the Cs₂MgSiTe₄ (110) surface [I4̄2m] was studied in r2SCAN+rVV10, where its semilocal ionisation energy equals 3.23 eV and its semilocal electron affinity equals 1.42 eV.
AuMoN2 [P63/mmc] was studied in DFT (PBEsol), where its shear modulus equals 98 GPa and its Young's modulus equals 261 GPa.
Within DFT (r2SCAN), B₇Nb₄O₂₄Rb₄Sb [P1] is found to have a volume of 14.2 Å³/atom.
Experimentally, SrMnGe (P4/nmm) has a volume of 24.26 Å³/atom (diffraction). Within DFT (PBEsol), SrMnGe [P4/nmm] (compare: elements) is found to have a volume in PBEsol of 22.56 Å³ per atom, a formation energy in PBEsol of -0.304 eV per atom and a largest moment on an atom in PBEsol of 3.26 μB.
NaLi2TaSi4O12 [C2] was studied in DFT (r2SCAN), where its volume equals 11.3 Å³/atom.
CuK₄NaO₃ [Immm] was studied in r2SCAN+rVV10, where its bulk modulus equals 34 GPa.
Al₂LuO₆Y [Pmc2₁] was studied in hybrid DFT (HSE06), where its theoretical band gap equals 7.57 eV.
Within r2SCAN+rVV10, K2Ti3Te4 [C2/m] is found to have a theoretical band gap of 0.00 eV.
Within hybrid DFT (HSE06), Br₃Sb [Pnma] is found to have a theoretical band gap of 3.85 eV.
B₂BaIrRu [C2/c] was studied in DFT (r2SCAN), where its volume equals 16.0 Å³/atom.
AgAl₂AuO₄ [P2/m] was studied in DFT (r2SCAN), where its shear modulus equals 74 GPa and its Young's modulus equals 195 GPa.
LaNd2TaO7 [Pnma] was studied in hybrid DFT (HSE06) (remark: 4f moments left out), where its net magnetic moment equals 0.00 μB/atom.